Formula & Symmetry & Case & Method & Result & expt. \\
\hline
LuLiS$_{2}$ & #166 & ε$_{biax}$ = -1.5% in the (0001) plane & DFT-HSE06 & a-axis length 3.769 angstrom; unit-cell parameter c 18.56 angstrom; theoretical density 5.369 g/cm^3; mean nearest-neighbour distance 2.667 angstrom; shortest center-to-vertex distance in the Lu coordination polyhedron 2.665 angstrom; maximum first-shell bond length around lutetium 2.665 angstrom & unstrained LuLiS2 (α-NaFeO2 type, R-3m): a = 3.813, c = 18.41 Å (X-ray diffraction) \\
Ni$_{2}$WTiSi$_{2}$ & #11 & - & DFT-r2SCAN & a-axis length 6.088 angstrom; lattice constant b 3.621 angstrom; unit-cell parameter c 6.931 angstrom; theoretical density 8.811 g/cm^3; mean nearest-neighbour distance 2.367 angstrom; cell angle beta (conventional cell) 91.20 degrees & - \\
In$_{3}$BN$_{2}$P$_{2}$ & #156 & ε$_{biax}$ = -3.6% in the (0001) plane & DFT-r2SCAN & a-axis length 3.462 angstrom; unit-cell parameter c 12.46 angstrom; theoretical density 5.715 g/cm^3; mean nearest-neighbour distance 2.025 angstrom; shortest center-to-vertex distance in the In coordination polyhedron 2.114 angstrom; maximum first-shell bond length around indium 2.163 angstrom & - \\
PbSrH$_{2}$O$_{2}$ClBr & #156 & uniaxial strain ∥ [11-20]: +1.6% & DFT-HSE06 & a-axis length 4.195 angstrom; unit-cell parameter c 10.27 angstrom; theoretical density 4.660 g/cm^3; mean nearest-neighbour distance 1.829 angstrom; shortest center-to-vertex distance in the Pb coordination polyhedron 2.503 angstrom; maximum first-shell bond length around lead 2.533 angstrom & - \\
BeLiNaGeSe$_{4}$ & #82 & uniaxial strain ∥ [001]: +1% & DFT-HSE06 & a-axis length 6.192 angstrom; unit-cell parameter c 9.672 angstrom; theoretical density 3.828 g/cm^3; mean nearest-neighbour distance 2.385 angstrom; shortest center-to-vertex distance in the Se coordination polyhedron 2.249 angstrom; maximum first-shell bond length around selenium 2.825 angstrom & - \\
high-pressure cubic PdF$_{2}$ & - & - & DFT-r2SCAN & a-axis length 5.290 angstrom; theoretical density 6.479 g/cm^3; mean nearest-neighbour distance 2.161 angstrom & a = 5.322 Å (high-pressure cubic); PdF2 (phase not stated): density 5.8 g/cm³ (293 K) \\
WV$_{4}$ & #166 & external pressure of 1.5 GPa & DFT-r2SCAN & a-axis length 4.269 angstrom; unit-cell parameter c 13.05 angstrom; theoretical density 9.374 g/cm^3; mean nearest-neighbour distance 2.584 angstrom; shortest center-to-vertex distance in the V coordination polyhedron 2.581 angstrom; maximum first-shell bond length around vanadium 3.034 angstrom & - \\
Ga$_{2}$CdZnCu$_{2}$S$_{6}$ & #1 & ε$_{biax}$ = +1.2% in the (001) plane & DFT-HSE06 & a-axis length 6.744 angstrom; lattice constant b 6.744 angstrom; unit-cell parameter c 6.650 angstrom; theoretical density 4.303 g/cm^3; mean nearest-neighbour distance 2.315 angstrom; shortest center-to-vertex distance in the Cd coordination polyhedron 2.484 angstrom & - \\
Sn$_{2}$NiLa & #63 & ε$_{biax}$ = +1.6% in the (001) plane & DFT-r2SCAN & a-axis length 4.603 angstrom; lattice constant b 18.59 angstrom; unit-cell parameter c 4.495 angstrom; theoretical density 7.512 g/cm^3; mean nearest-neighbour distance 2.752 angstrom; shortest center-to-vertex distance in the Ni coordination polyhedron 2.504 angstrom & - \\
RbMg4Sb3 & P4/mmm & +0.5% uniaxial strain along [001] & DFT-HSE06 & a-axis length 4.710 angstrom; unit-cell parameter c 11.37 angstrom; theoretical density 3.607 g/cm^3; mean nearest-neighbour distance 2.993 angstrom; shortest center-to-vertex distance in the Sb coordination polyhedron 2.818 angstrom; maximum first-shell bond length around antimony 2.983 angstrom & - \\
Zn$_{2}$Sn$_{3}$SeTe$_{4}$ & #160 & - & DFT-PBEsol & a-axis length 4.214 angstrom; unit-cell parameter c 51.75 angstrom; theoretical density 6.736 g/cm^3; mean nearest-neighbour distance 2.948 angstrom & - \\
Fe3C & P6322 & -1.5% biaxial strain in the (0001) plane & DFT-PBEsol & a-axis length 4.513 angstrom; unit-cell parameter c 4.315 angstrom; theoretical density 7.836 g/cm^3; mean nearest-neighbour distance 1.880 angstrom; shortest center-to-vertex distance in the Fe coordination polyhedron 1.880 angstrom; maximum first-shell bond length around iron 1.880 angstrom & unstrained Fe3C (cohenite, Pnma): density 7.68 g/cm³ (300 K); unstrained Fe3C (ε, P6322): a = 4.77, c = 4.35 Å \\
CuSrSF & #129 & - & DFT-HSE06 & a-axis length 3.959 angstrom; unit-cell parameter c 8.686 angstrom; theoretical density 4.933 g/cm^3; mean nearest-neighbour distance 2.445 angstrom; shortest center-to-vertex distance in the Cu coordination polyhedron 2.427 angstrom; maximum first-shell bond length around copper 2.427 angstrom & a = 3.956, c = 8.659 Å (diffraction) \\
Ni$_{2}$Mn & #12 & uniaxial strain ∥ [010]: +1.5% & DFT-r2SCAN & a-axis length 4.287 angstrom; lattice constant b 7.787 angstrom; unit-cell parameter c 2.551 angstrom; theoretical density 8.321 g/cm^3; mean nearest-neighbour distance 2.492 angstrom; shortest center-to-vertex distance in the Mn coordination polyhedron 2.521 angstrom & - \\
GaSe$_{2}$ & #1 & uniaxial strain ∥ [100]: +0.8% & DFT-HSE06 & a-axis length 3.919 angstrom; lattice constant b 6.342 angstrom; unit-cell parameter c 7.219 angstrom; theoretical density 4.685 g/cm^3; mean nearest-neighbour distance 2.368 angstrom; shortest center-to-vertex distance in the Se coordination polyhedron 2.325 angstrom & - \\
AuY$_{4}$AsSe$_{2}$ & #10 & uniaxial strain ∥ [010]: +1.6% & DFT-r2SCAN & a-axis length 7.100 angstrom; lattice constant b 4.121 angstrom; unit-cell parameter c 7.200 angstrom; theoretical density 6.552 g/cm^3; mean nearest-neighbour distance 2.899 angstrom; shortest center-to-vertex distance in the Au coordination polyhedron 2.897 angstrom & - \\